Simulation summary

When NpO₂F₂ in R-3m is calculated with hybrid DFT (HSE06), the theoretical electronic band gap is 3.60 eV.
We ran r²SCAN+rVV10 on Ca₂Mg(NO₃)₆·12H₂O in R-3 and found that its theoretical electronic band gap is 4.32 eV.
We ran hybrid DFT (HSE06) on C₂H₅O₅P in P2₁2₁2₁ and found that its theoretical electronic band gap is 7.25 eV.
When CaPTe3 in P21/c is calculated with hybrid DFT (HSE06), the theoretical electronic band gap is 1.77 eV.
When CrBaIO₆ in P312 is calculated with DFT (r2SCAN), the theoretical electronic band gap is 1.88 eV.
We ran r²SCAN+rVV10 on CdH₂SCl₂ in Cmc2₁ and found that its theoretical electronic band gap is 3.93 eV.
We ran hybrid DFT (HSE06) on HfSc₃Tl₃S₈ in R-3m and found that its theoretical electronic band gap is 1.52 eV.
We ran hybrid DFT (HSE06) on PbTlRbBr₆ in P312 and found that its theoretical electronic band gap is 2.13 eV.
We ran DFT (r2SCAN) on Na₄KH₅ in C2/m and found that its theoretical electronic band gap is 3.98 eV.
When GdKFr₂I₆ in Fm-3m is calculated with hybrid DFT (HSE06), the theoretical electronic band gap is 4.12 eV.
We ran hybrid DFT (HSE06) on K₂Ge₃Br₈ in C2/m and found that its theoretical electronic band gap is 3.40 eV.
We ran r²SCAN+rVV10 on GaRh₂Ba₂ in R-3m and found that its theoretical electronic band gap is 0.00 eV.
When Cs2AgZnF6 in I4/mmm is calculated with DFT (r2SCAN), the theoretical electronic band gap is 0.00 eV.
When BiSbCl in C2/m is calculated with r²SCAN+rVV10, the theoretical electronic band gap is 0.57 eV.
We ran hybrid DFT (HSE06) on Li₃As₁₁ in Cm and found that its theoretical electronic band gap is 1.18 eV.
We ran hybrid DFT (HSE06) on chalcopyrite MgSiAs₂ and found that its theoretical electronic band gap is 1.81 eV. Measurements on it find a band gap of 1.83 eV.